First-principles data

Crystal & Symmetry & Method & Remark & Atomic volume [Å^3/atom] & lab value \\
\hline
K12C2TeSe & P2/m & PBEsol & doubtful & 44.1 & - \\
chalcopyrite silver gallium selenide & - & r2SCAN & - & 24.9 & volume = 24.42 Å³/atom (diffraction) \\
orthorhombic TlPbI$_{3}$ (thallium lead iodide) & Cmcm & r2SCAN & - & 42.2 & volume = 40.81 Å³/atom (diffraction) \\
orthorhombic ZnSiN2 & Pna21 & MACE-MPA-0 (machine-learned potential) & - & 10.6 & - \\